Benchmark for ThZn4 (I4/mmm)

Lattice constant a: calculated: r2SCAN meta-GGA 4.254 Å | measured: 4.273 Å (body-centred tetragonal); 4.26 Å (diffraction)
Lattice constant c: calculated: r2SCAN meta-GGA 10.16 Å | measured: 10.4 Å (BaAl4 type)
Volume: calculated: r²SCAN+SOC 18.45 Å³/atom; r²SCAN+rVV10 18.24 Å³/atom; r2SCAN meta-GGA 18.48 Å³/atom; PET-OMat-S (machine-learned potential) 18.96 Å³/atom; DFT (PBEsol) 18.02 Å³/atom; DFT (PBE) 18.92 Å³/atom | measured: 18.91 Å³/atom (diffraction); 18.87 Å³/atom (diffraction)